Simulation summary

1. cubic Zn$_{3}$NF$_{3}$ (Pm$\bar{3}$m): DFT (PBEsol) stiffness matrix element C44 53.84 GPa, VRH Poisson's ratio 0.323, v$_{L}$ (polycrystal) 6.101 km/s, polycrystalline shear wave velocity 3.119 km/s, θ$_{D}$ from the mean sound velocity 468.4 K
2. monoclinic LaHf$_{2}$Cd$_{3}$In$_{6}$ (C2/m), fixed LaHf$_{2}$Zn$_{3}$In$_{6}$ cell: AM05 average DOS within approximately ±0.4 eV of the Fermi level 0.358 states/eV per atom
3. tetragonal RhNiSb (P4/nmm): HSE06 hybrid DFT average DOS within approximately ±0.2 eV of the Fermi level 0.117 states/eV per atom
4. MgZn7S4O4 (Cm): DFT (PBEsol) (remark: doubtful) directionally averaged hole effective mass (harmonic mean) 0.471 m_0
5. orthorhombic Ca$_{4}$Zn$_{4}$Si$_{3}$Ge (Imm2): r2SCAN meta-GGA average DOS within approximately ±0.4 eV of the Fermi level 0.237 states/eV per atom, largest normal-mode wavenumber at the simulation cell's Brillouin-zone center 334.9 cm^-1, E$_{mix}$ (ref. CaZnSi and CaZnGe, both P63/mmc) 0.239 meV/atom
6. tetragonal LuZrGe (P4/nmm): DFT-LDA atomic volume 20.9 Å³ per atom
7. tetragonal CaSe$_{2}$ (I4/mcm): HSE06 hybrid DFT computed band-gap energy 1.28 eV
8. orthorhombic BaMoO$_{4}$ (Cmcm): r2SCAN meta-GGA electron effective mass 1.41 m_0
9. tetragonal Rb$_{5}$AuO$_{2}$Te (P4/mmm), fixed K$_{5}$AuO$_{2}$Te cell: HSEsol computed E$_{g}$^dir 2.414 eV
10. trigonal Sc$_{3}$YAl$_{8}$ (P3m1): AM05 average DOS within approximately ±0.4 eV of the Fermi level 0.600 states/eV per atom
11. tetragonal GaAl$_{2}$PAs$_{2}$ (I$\bar{4}$m2): PET-MAD-S 1.6 (machine-learned potential) (remark: without LO-TO splitting) highest optical phonon frequency at Γ 412 cm^-1
12. monoclinic Al$_{3}$SeS (P2/m): DFT (PBEsol) lowest ω$_{opt}$(Γ) (< 0 if imaginary) -98.46 cm^-1
13. tetragonal BeCd$_{3}$S$_{4}$ (I$\bar{4}$2m): DFT-LDA (remark: doubtful: it includes the strain energy of another functional's geometry) ΔH$_{f}$ -0.78 eV/atom
14. CsPdO6Br (P312): HSE06 hybrid DFT computed E$_{g}$^dir 3.179 eV
15. trigonal BaLaNi$_{2}$As$_{2}$ (P$\bar{3}$m1): DFT (PBEsol) (remark: doubtful) ω$_{p}$ ∥ c 0.787 eV
16. orthorhombic IrCo (Fddd): DFT (PBEsol) (remark: doubtful: it relaxed to a cell whose proportions differ from the given one's by over 8%) net magnetization 0.42 μB per atom
17. L10 CoFe (P4/mmm): DFT-LDA computed band-gap energy 0.00 eV; vs experiment: CoFe (phase not stated): band gap 0 eV (metallic, no gap)
18. rhombohedral ScHBrI (R3m): rev-vdW-DF2 ΔH$_{f}$ -1.40 eV/atom
19. tetragonal HgZnSi$_{2}$Bi$_{4}$ (I$\bar{4}$): SevenNet-l3i5 (machine-learned potential) incompressibility 37 GPa
20. ScInAl2N4 (P2/m): MACE-MPA-0 (machine-learned potential) ΔH$_{f}$ -0.96 eV/atom
21. tetragonal Be$_{2}$CdHgS$_{4}$ (I$\bar{4}$): DFT (PBEsol) incompressibility 77 GPa
22. orthorhombic Ca$_{4}$MgTe$_{3}$S$_{2}$ (Imm2): r2SCAN meta-GGA (remark: doubtful: the cell and its end members may not have kept one structure) E$_{mix}$ (ref. Ca$_{4}$MgS$_{5}$ and Ca$_{4}$MgTe$_{5}$, both Immm) 61.14 meV/atom
23. rhombohedral Ga$_{3}$YN$_{4}$ (R3m): HSE06 hybrid DFT computed E$_{g}$^dir 2.526 eV
24. Ga (Cmcm), at 3 GPa: PET-OMat-S (machine-learned potential) atomic volume 18.1 Å³ per atom; vs experiment: Ga (Cmcm) at ambient pressure: volume 18.68 Å³/atom (257 K, diffraction)